{"formula": "trigonal Ti2ZrSe6", "sg": "P-3m1, no. 164", "xc": "r2SCAN+D3(BJ)", "cell length a [Å]": 3.629, "lattice constant c [Å]": 18.17, "crystallographic density Dx [g/cm3]": 5.293, "mean nearest-neighbor separation [Å]": 2.597, "smallest first-neighbour distance of titanium [Å]": 2.567, "longest Ti bond length in the first coordination shell [Å]": 2.567}
{"formula": "orthorhombic CuNaSe", "sg": "Cmcm, no. 63", "xc": "r²SCAN", "cell length a [Å]": 5.955, "unit cell dimension b [Å]": 7.500, "lattice constant c [Å]": 5.834, "crystallographic density Dx [g/cm3]": 4.219, "mean nearest-neighbor separation [Å]": 2.528, "smallest first-neighbour distance of selenium [Å]": 2.269}
{"formula": "SnZn4Se5", "sg": "Imm2", "xc": "r²SCAN", "cell length a [Å]": 4.033, "unit cell dimension b [Å]": 21.72, "lattice constant c [Å]": 5.736, "crystallographic density Dx [g/cm3]": 5.124, "mean nearest-neighbor separation [Å]": 2.492, "smallest first-neighbour distance of zinc [Å]": 2.432}
{"formula": "tetragonal PtTa", "sg": "P4/mmm, no. 123", "xc": "GGA-PBEsol", "cell length a [Å]": 2.790, "lattice constant c [Å]": 4.078, "crystallographic density Dx [g/cm3]": 19.67, "mean nearest-neighbor separation [Å]": 2.790}
{"formula": "MgCO3", "sg": "P321", "case": "+2% uniaxial strain along [0001]", "xc": "r²SCAN", "cell length a [Å]": 4.601, "lattice constant c [Å]": 7.767, "crystallographic density Dx [g/cm3]": 2.949, "mean nearest-neighbor separation [Å]": 1.454, "smallest first-neighbour distance of magnesium [Å]": 2.098, "longest Mg bond length in the first coordination shell [Å]": 2.137, "experiment": "unstrained MgCO3 (magnesite, R-3c): density 3.04 g/cm³ (synthetic)"}
{"formula": "rock-salt HfC", "sg": "Fm-3m", "xc": "r²SCAN", "cell length a [Å]": 4.641, "crystallographic density Dx [g/cm3]": 12.66, "mean nearest-neighbor separation [Å]": 2.320, "average bond length from Hf to its 6 closest atoms [Å]": 2.320, "experiment": "a = 4.64 Å (powder, X-ray diffraction), density 12.67 g/cm³ (fcc)"}
{"formula": "orthorhombic Zn3Co6Si2Ge", "sg": "Cmmm, no. 65", "case": "(001) in-plane biaxial strain of -1%", "xc": "r²SCAN", "cell length a [Å]": 3.873, "unit cell dimension b [Å]": 11.64, "lattice constant c [Å]": 5.859, "crystallographic density Dx [g/cm3]": 8.532, "mean nearest-neighbor separation [Å]": 2.371, "smallest first-neighbour distance of cobalt [Å]": 2.314}
{"formula": "tetragonal In2Cu2NiPdZr2", "sg": "P-4m2, no. 115", "xc": "r²SCAN", "cell length a [Å]": 4.508, "lattice constant c [Å]": 6.477, "crystallographic density Dx [g/cm3]": 8.884, "mean nearest-neighbor separation [Å]": 2.755}
{"formula": "Ta3NbC2", "sg": "Pm", "xc": "r²SCAN", "cell length a [Å]": 4.952, "unit cell dimension b [Å]": 3.117, "lattice constant c [Å]": 5.398, "crystallographic density Dx [g/cm3]": 13.15, "mean nearest-neighbor separation [Å]": 2.189, "β (conventional cell) [°]": 90.03}
{"formula": "cotunnite HfO2", "sg": "Pnma, no. 62", "case": "uniaxial strain ∥ [010]: -2%", "xc": "r²SCAN", "cell length a [Å]": 5.569, "unit cell dimension b [Å]": 3.250, "lattice constant c [Å]": 6.500, "crystallographic density Dx [g/cm3]": 11.88, "mean nearest-neighbor separation [Å]": 2.138, "smallest first-neighbour distance of hafnium [Å]": 2.112, "experiment": "unstrained HfO2 (phase not stated): density 10.2 g/cm³"}
{"formula": "L12 Pd3Ti", "case": "uniaxial strain ∥ [111]: -1.5%", "xc": "r²SCAN", "cell length a [Å]": 3.884, "crystallographic density Dx [g/cm3]": 10.41, "mean nearest-neighbor separation [Å]": 2.729, "smallest first-neighbour distance of titanium [Å]": 2.729, "longest Ti bond length in the first coordination shell [Å]": 2.764, "mean lateral strain ε_lat [%]": 0.395, "experiment": "unstrained Pd3Ti (Pm-3m): a = 3.82 Å (diffraction)"}
{"formula": "Rh4Ni", "sg": "I4/m", "xc": "r²SCAN", "cell length a [Å]": 5.926, "lattice constant c [Å]": 3.741, "crystallographic density Dx [g/cm3]": 11.89, "mean nearest-neighbor separation [Å]": 2.632}
{"formula": "monoclinic Zn2Be2TeSe3", "sg": "Pm, no. 6", "case": "(100) in-plane biaxial strain of -2%", "xc": "r²SCAN", "cell length a [Å]": 6.506, "unit cell dimension b [Å]": 3.805, "lattice constant c [Å]": 6.650, "crystallographic density Dx [g/cm3]": 5.178, "mean nearest-neighbor separation [Å]": 2.310, "smallest first-neighbour distance of selenium [Å]": 2.234}
{"formula": "orthorhombic Ru7Mo", "sg": "Fmm2, no. 42", "xc": "r²SCAN", "cell length a [Å]": 5.439, "unit cell dimension b [Å]": 8.583, "lattice constant c [Å]": 9.408, "crystallographic density Dx [g/cm3]": 12.15, "mean nearest-neighbor separation [Å]": 2.651}
{"formula": "MoRu3", "sg": "Pmm2", "xc": "r²SCAN", "cell length a [Å]": 2.746, "unit cell dimension b [Å]": 4.331, "lattice constant c [Å]": 4.706, "crystallographic density Dx [g/cm3]": 11.84, "mean nearest-neighbor separation [Å]": 2.672}
{"formula": "Ta4W5", "sg": "P-3m1", "xc": "r²SCAN", "cell length a [Å]": 4.551, "lattice constant c [Å]": 8.366, "crystallographic density Dx [g/cm3]": 18.18, "mean nearest-neighbor separation [Å]": 2.739}